Relaxed structures from a DFT study of I on C's site in C (Fd-3m)

They can include metastable forms and reference structures, such as a clean host or a free molecule. Learned potentials proposed many of the starting structures, and made any amorphous part.

A periodic cell (C127I, charge -2, net moment 1 μB), relaxed in DD-RSH-CAM with forces of up to 0.17 eV/Å left:
128
Lattice="7.1195 -7.1195 0 7.1195 0 7.1195 0 -7.1195 7.1195" pbc="T T T"
C 4.892 -3.977 1.319
C 3.15 -2.225 1.318
C 1.45 -0.526 1.409
C 6.583 -5.641 1.481
C 4.004 -4.875 2.219
C 2.233 -3.099 2.208
C 7.624 -8.462 2.284
C 5.757 -6.575 2.338
C 6.699 -7.525 3.147
C 8.468 -5.76 3.106
C 3.122 -3.992 3.086
C 6.7 -3.961 3.119
C 1.349 -2.211 3.122
C 4.909 -2.209 3.093
C 3.123 -0.416 3.092
C 4.892 -5.733 3.162
C 7.579 -10.21 3.993
C 5.803 -8.433 4.016
C 9.326 -8.439 3.969
C 4.022 -6.644 4.008
C 7.58 -6.645 4.014
C 2.241 -4.873 3.983
C 5.792 -4.864 4
C 3.996 -3.109 3.962
C 4.91 -4.006 4.849
C 3.037 -2.237 4.81
C 4.784 -0.483 4.817
C 6.69 -9.329 4.895
C 4.914 -7.541 4.897
C 8.461 -7.544 4.888
C 3.157 -5.762 4.868
C 6.689 -5.753 4.895
C 10.242 -5.773 4.883
C 1.356 -3.954 4.865
C 8.472 -3.985 4.883
C 6.698 -2.212 4.873
C 10.969 -8.515 5.633
C 7.625 -11.946 5.713
C 2.299 -6.628 5.74
C 5.769 -3.14 5.697
C 5.803 -10.23 5.785
C 9.341 -10.211 5.752
C 4.029 -8.438 5.782
C 7.572 -8.435 5.781
C 9.343 -6.659 5.78
C 5.801 -6.648 5.783
C 4.028 -4.867 5.765
C 7.573 -4.862 5.781
C 12.52 -7.044 5.998
C 4.769 -2.272 6.42
C 1.539 -5.596 6.546
C 8.497 -2.233 6.648
C 6.7 -11.117 6.668
C 4.916 -9.332 6.669
C 8.462 -9.329 6.664
C 12.632 -8.273 6.704
C 10.21 -7.578 6.659
C 3.151 -7.54 6.669
C 6.689 -7.542 6.67
C 4.915 -5.753 6.666
C 8.46 -5.761 6.667
C 11.944 -5.833 6.707
C 6.668 -3.966 6.657
C 10.257 -4.007 6.665
C 3.155 -3.949 6.662
I 7.255 -14.008 7.156
C 9.41 -11.946 7.537
C 11.152 -10.175 7.514
C 5.764 -11.984 7.576
C 4.02 -10.225 7.556
C 7.577 -10.216 7.556
C 2.284 -8.471 7.566
C 5.8 -8.434 7.558
C 9.341 -8.438 7.555
C 7.572 -6.651 7.56
C 11.088 -6.666 7.618
C 4.03 -6.647 7.556
C 5.799 -4.861 7.553
C 9.347 -4.877 7.561
C 7.559 -3.072 7.552
C 13.079 -8.238 7.97
C 8.482 -11.092 8.442
C 6.691 -9.323 8.447
C 10.268 -9.302 8.436
C 4.916 -7.541 8.446
C 6.686 -5.758 8.446
C 3.145 -5.749 8.438
C 4.922 -3.953 8.43
C 8.454 -3.98 8.438
C 8.463 -7.544 8.45
C 10.221 -5.772 8.467
C 6.719 -2.201 8.544
C 12.014 -7.473 8.623
C 9.366 -13.771 9.328
C 11.152 -11.98 9.331
C 5.795 -10.212 9.331
C 9.373 -10.203 9.33
C 4.021 -8.436 9.328
C 7.574 -8.429 9.341
C 5.8 -6.65 9.34
C 9.351 -6.655 9.343
C 7.574 -4.873 9.336
C 7.575 -11.961 9.364
C 12.929 -10.214 9.358
C 11.13 -8.423 9.383
C 10.259 -11.101 10.226
C 8.48 -9.318 10.222
C 12.032 -9.329 10.25
C 6.686 -7.537 10.237
C 10.247 -7.545 10.243
C 4.92 -5.759 10.229
C 8.477 -5.775 10.216
C 6.68 -3.983 10.228
C 11.116 -13.774 11.092
C 9.358 -11.996 11.114
C 12.954 -12.008 11.13
C 7.579 -10.205 11.108
C 11.15 -10.228 11.133
C 5.783 -8.437 11.107
C 9.375 -8.431 11.112
C 7.589 -6.638 11.118
C 6.791 -5.692 11.937
C 12.042 -11.134 12.022
C 10.261 -9.334 12.012
C 8.499 -7.558 11.985
C 7.667 -8.51 12.845
C 11.135 -12.031 12.908
C 9.378 -10.241 12.901

A periodic cell (C127I, charge -3), relaxed in DD-RSH-CAM with forces of up to 0.36 eV/Å left:
128
Lattice="7.1195 -7.1195 0 7.1195 0 7.1195 0 -7.1195 7.1195" pbc="T T T"
C 4.895 -3.979 1.314
C 3.148 -2.22 1.315
C 1.44 -0.518 1.4
C 6.585 -5.652 1.467
C 4.006 -4.874 2.216
C 2.233 -3.096 2.208
C 7.625 -8.458 2.28
C 5.761 -6.572 2.333
C 6.699 -7.524 3.145
C 8.468 -5.761 3.101
C 3.123 -3.991 3.084
C 6.702 -3.965 3.113
C 1.35 -2.207 3.12
C 4.91 -2.21 3.094
C 3.125 -0.414 3.092
C 4.895 -5.734 3.158
C 7.58 -10.206 3.993
C 5.804 -8.431 4.016
C 9.327 -8.438 3.969
C 4.024 -6.643 4.007
C 7.58 -6.644 4.012
C 2.244 -4.871 3.984
C 5.792 -4.865 3.998
C 3.997 -3.11 3.962
C 4.91 -4.012 4.848
C 3.036 -2.234 4.81
C 4.798 -0.483 4.828
C 6.69 -9.327 4.894
C 4.914 -7.539 4.896
C 8.461 -7.542 4.887
C 3.158 -5.762 4.869
C 6.689 -5.753 4.893
C 10.243 -5.774 4.884
C 8.472 -3.986 4.882
C 1.36 -3.947 4.865
C 6.691 -2.218 4.877
C 10.965 -8.52 5.638
C 7.638 -11.937 5.716
C 2.3 -6.621 5.745
C 5.762 -3.148 5.703
C 5.804 -10.229 5.787
C 9.343 -10.208 5.751
C 4.029 -8.437 5.784
C 7.573 -8.434 5.781
C 9.343 -6.66 5.782
C 5.8 -6.647 5.783
C 4.028 -4.867 5.766
C 7.572 -4.862 5.782
C 12.525 -7.061 6.013
C 4.75 -2.287 6.429
C 1.559 -5.573 6.54
C 8.493 -2.229 6.643
C 6.705 -11.115 6.67
C 4.917 -9.331 6.669
C 8.464 -9.327 6.664
C 12.602 -8.3 6.72
C 10.209 -7.582 6.66
C 3.148 -7.539 6.669
C 6.689 -7.542 6.67
C 4.915 -5.753 6.667
C 8.46 -5.76 6.667
C 11.932 -5.837 6.705
C 3.155 -3.95 6.666
C 6.665 -3.966 6.659
C 10.255 -4.004 6.664
I 7.231 -14.029 7.1
C 9.414 -11.943 7.533
C 11.143 -10.183 7.516
C 5.769 -11.984 7.569
C 4.019 -10.223 7.555
C 7.581 -10.214 7.556
C 2.28 -8.463 7.563
C 5.801 -8.433 7.559
C 9.342 -8.438 7.555
C 11.088 -6.664 7.619
C 4.029 -6.645 7.557
C 7.572 -6.65 7.561
C 5.797 -4.862 7.554
C 9.345 -4.875 7.561
C 7.554 -3.071 7.551
C 13.075 -8.241 7.973
C 8.486 -11.092 8.441
C 6.693 -9.321 8.448
C 10.266 -9.303 8.438
C 4.916 -7.539 8.447
C 6.686 -5.757 8.448
C 3.145 -5.746 8.439
C 4.92 -3.955 8.431
C 8.452 -3.978 8.437
C 8.463 -7.544 8.452
C 10.221 -5.772 8.467
C 6.718 -2.199 8.55
C 12.017 -7.478 8.627
C 9.362 -13.772 9.321
C 11.154 -11.982 9.334
C 5.796 -10.213 9.329
C 9.372 -10.202 9.332
C 4.021 -8.435 9.328
C 7.574 -8.428 9.344
C 5.801 -6.65 9.344
C 9.351 -6.654 9.343
C 7.574 -4.871 9.337
C 7.574 -11.968 9.352
C 12.93 -10.211 9.359
C 11.127 -8.426 9.382
C 10.259 -11.1 10.228
C 8.479 -9.317 10.224
C 6.687 -7.536 10.243
C 10.248 -7.546 10.242
C 4.923 -5.759 10.235
C 8.479 -5.774 10.217
C 6.68 -3.979 10.23
C 12.031 -9.33 10.251
C 11.121 -13.775 11.099
C 9.357 -11.997 11.113
C 12.959 -12.008 11.138
C 7.575 -10.208 11.107
C 11.15 -10.228 11.136
C 5.784 -8.441 11.113
C 9.376 -8.427 11.113
C 7.59 -6.632 11.124
C 6.805 -5.678 11.94
C 12.042 -11.134 12.026
C 10.261 -9.333 12.012
C 8.504 -7.557 11.986
C 7.675 -8.519 12.828
C 11.132 -12.032 12.912
C 9.376 -10.241 12.902

A periodic cell (C127I, charge +2, atomic moments summing to 0.7 μB), relaxed in r2SCAN with forces of up to 0.15 eV/Å left:
128
Lattice="7.1195 -7.1195 0 7.1195 0 7.1195 0 -7.1195 7.1195" pbc="T T T"
C 4.884 -3.993 1.335
C 3.158 -2.265 1.35
C 6.544 -5.661 1.465
C 1.546 -0.648 1.611
C 4.004 -4.899 2.226
C 2.235 -3.135 2.235
C 7.576 -8.516 2.305
C 5.752 -6.683 2.263
C 6.68 -7.572 3.144
C 4.884 -5.79 3.132
C 8.462 -5.789 3.143
C 3.125 -4.011 3.114
C 6.684 -3.995 3.13
C 4.905 -2.232 3.114
C 1.344 -2.264 3.156
C 3.158 -0.451 3.158
C 7.566 -10.235 4.01
C 5.78 -8.458 4.019
C 9.353 -8.462 4.027
C 4.015 -6.676 4.001
C 7.568 -6.677 4.024
C 2.235 -4.889 3.99
C 5.791 -4.9 4.01
C 4.011 -3.119 4.006
C 6.678 -9.342 4.902
C 4.898 -7.563 4.904
C 8.46 -7.568 4.908
C 3.159 -5.774 4.86
C 6.679 -5.786 4.905
C 10.233 -5.785 4.902
C 1.344 -3.968 4.86
C 4.905 -4.011 4.893
C 8.455 -4.006 4.903
C 6.669 -2.266 4.86
C 3.12 -2.227 4.898
C 4.858 -0.45 4.859
C 7.578 -11.939 5.729
C 2.289 -6.636 5.73
C 5.78 -10.225 5.787
C 9.354 -10.217 5.782
C 4.006 -8.453 5.792
C 7.566 -8.452 5.792
C 11.107 -8.462 5.783
C 5.79 -6.676 5.792
C 9.342 -6.674 5.792
C 4.028 -4.889 5.781
C 7.567 -4.898 5.792
C 5.781 -3.135 5.782
C 1.558 -5.504 6.474
C 6.385 -0.663 6.471
C 6.68 -11.101 6.673
C 4.898 -9.341 6.682
C 8.46 -9.337 6.677
C 3.134 -7.554 6.691
C 6.679 -7.564 6.681
C 10.227 -7.568 6.677
C 4.907 -5.783 6.679
C 8.456 -5.786 6.681
C 11.992 -5.789 6.674
C 3.16 -3.965 6.675
C 6.676 -4.013 6.679
C 10.233 -4.006 6.681
C 4.857 -2.268 6.677
C 8.445 -2.239 6.691
I 7.661 -13.887 7.469
C 5.751 -11.981 7.562
C 9.414 -11.932 7.559
C 4.014 -10.243 7.568
C 7.568 -10.221 7.568
C 11.126 -10.235 7.571
C 2.288 -8.515 7.607
C 5.79 -8.453 7.569
C 9.342 -8.453 7.571
C 12.822 -8.522 7.561
C 4.022 -6.672 7.573
C 7.566 -6.675 7.57
C 11.108 -6.677 7.568
C 5.79 -4.898 7.571
C 9.343 -4.898 7.569
C 7.563 -3.129 7.573
C 8.463 -11.102 8.456
C 6.679 -9.34 8.459
C 10.233 -9.342 8.46
C 4.907 -7.566 8.462
C 8.456 -7.564 8.459
C 11.991 -7.571 8.457
C 3.139 -5.784 8.461
C 6.679 -5.787 8.459
C 10.23 -5.786 8.459
C 4.899 -4.008 8.46
C 8.458 -4.013 8.462
C 6.675 -2.246 8.462
C 5.79 -10.234 9.345
C 7.567 -8.453 9.348
C 5.79 -6.674 9.348
C 9.343 -6.676 9.348
C 7.565 -4.898 9.347
C 9.41 -13.806 9.429
C 7.569 -11.984 9.38
C 11.131 -12.01 9.355
C 9.348 -10.226 9.355
C 12.9 -10.241 9.355
C 4.027 -8.464 9.355
C 11.116 -8.458 9.355
C 10.236 -11.122 10.243
C 8.455 -9.342 10.24
C 12.013 -9.345 10.243
C 6.676 -7.566 10.232
C 10.233 -7.564 10.239
C 4.9 -5.786 10.238
C 8.458 -5.783 10.232
C 6.679 -4.007 10.239
C 11.125 -13.794 11.129
C 9.347 -12.01 11.138
C 12.9 -12.01 11.125
C 7.565 -10.244 11.12
C 11.121 -10.232 11.133
C 5.781 -8.464 11.11
C 9.342 -8.452 11.131
C 7.563 -6.673 11.117
C 12.013 -11.122 12.02
C 10.231 -9.34 12.025
C 8.445 -7.554 12.008
C 6.677 -5.785 12.002
C 12.825 -13.805 12.846
C 11.116 -12.01 12.907
C 9.342 -10.235 12.912
C 7.523 -8.515 12.85

A periodic cell (C127I, atomic moments summing to 0.6 μB), relaxed in r2SCAN with forces of up to 0.31 eV/Å left:
128
Lattice="7.1195 -7.1195 0 7.1195 0 7.1195 0 -7.1195 7.1195" pbc="T T T"
C 4.789 -3.914 1.297
C 3.099 -2.229 1.286
C 1.491 -0.593 1.422
C 6.544 -4.994 2.061
C 7.573 -8.483 2.229
C 3.945 -4.871 2.202
C 2.197 -3.11 2.19
C 5.758 -6.582 2.318
C 6.667 -7.536 3.108
C 8.546 -5.829 3.075
C 3.076 -3.989 3.084
C 6.383 -3.988 3.08
C 1.317 -2.235 3.104
C 4.83 -2.172 3.085
C 3.147 -0.452 3.1
C 4.792 -5.778 3.154
C 7.549 -10.222 3.972
C 5.774 -8.442 3.978
C 9.331 -8.444 3.98
C 3.949 -6.68 3.979
C 7.564 -6.652 3.966
C 2.198 -4.884 3.963
C 5.646 -4.87 4.043
C 3.957 -3.091 3.982
C 3.1 -5.787 4.843
C 1.318 -3.97 4.839
C 8.422 -4.03 4.816
C 6.651 -2.285 4.787
C 4.865 -0.429 4.846
C 6.662 -9.33 4.863
C 4.871 -7.56 4.858
C 8.446 -7.547 4.865
C 6.644 -5.762 4.852
C 10.241 -5.778 4.867
C 4.831 -3.989 4.898
C 3.087 -2.204 4.869
C 7.574 -11.965 5.711
C 9.332 -10.212 5.748
C 3.986 -8.453 5.74
C 2.236 -6.675 5.707
C 5.768 -6.668 5.742
C 7.541 -4.893 5.735
C 5.755 -3.119 5.743
C 5.774 -10.216 5.753
C 7.553 -8.441 5.752
C 11.103 -8.439 5.754
C 9.337 -6.662 5.753
C 3.983 -4.883 5.751
C 6.564 -0.64 6.435
C 1.493 -5.652 6.48
C 4.871 -9.334 6.633
C 8.447 -9.326 6.646
C 3.109 -7.563 6.63
C 6.659 -7.557 6.635
C 10.227 -7.546 6.647
C 4.887 -5.778 6.631
C 8.436 -5.778 6.632
C 3.148 -3.974 6.619
C 6.658 -4.002 6.629
C 10.203 -4 6.624
C 4.865 -2.229 6.644
C 8.434 -2.244 6.612
C 6.669 -11.083 6.659
C 12.006 -5.754 6.682
C 9.436 -11.961 7.46
C 3.948 -10.212 7.513
C 7.565 -10.225 7.541
C 11.122 -10.221 7.521
C 2.236 -8.485 7.518
C 5.767 -8.45 7.525
C 12.865 -8.482 7.508
C 9.337 -8.439 7.531
C 4.01 -6.676 7.517
C 7.547 -6.669 7.523
C 11.113 -6.647 7.547
C 5.775 -4.89 7.522
C 9.318 -4.888 7.522
C 7.547 -3.116 7.518
C 5.763 -11.869 7.624
I 7.318 -13.615 7.697
C 8.548 -11.117 8.362
C 6.644 -9.339 8.431
C 10.24 -9.327 8.415
C 4.887 -7.561 8.414
C 8.436 -7.56 8.415
C 12.004 -7.516 8.439
C 3.149 -5.79 8.402
C 6.662 -5.779 8.413
C 10.205 -5.769 8.423
C 4.894 -3.995 8.413
C 8.434 -4 8.414
C 6.67 -2.223 8.413
C 7.911 -12.227 9.083
C 11.133 -12.009 9.303
C 9.362 -10.227 9.29
C 12.896 -10.224 9.307
C 5.643 -10.144 9.324
C 7.541 -8.456 9.3
C 3.982 -8.44 9.31
C 11.118 -8.435 9.309
C 5.774 -6.67 9.303
C 9.318 -6.67 9.305
C 7.546 -4.889 9.304
C 9.434 -13.85 9.351
C 10.243 -11.12 10.193
C 8.422 -9.377 10.162
C 12.011 -9.33 10.197
C 6.658 -7.563 10.191
C 10.203 -7.57 10.193
C 4.894 -5.779 10.198
C 8.434 -5.779 10.193
C 6.664 -3.996 10.198
C 7.502 -10.309 11.002
C 11.122 -13.79 11.092
C 9.361 -12.022 11.085
C 12.896 -12.006 11.089
C 11.121 -10.229 11.084
C 9.315 -8.475 11.067
C 5.755 -8.448 11.075
C 7.547 -6.675 11.077
C 8.435 -7.581 11.949
C 12.011 -11.116 11.984
C 10.215 -9.349 11.964
C 6.67 -5.78 11.971
C 12.867 -13.804 12.833
C 9.315 -10.246 12.838
C 7.539 -8.534 12.778
C 11.119 -12.003 12.88
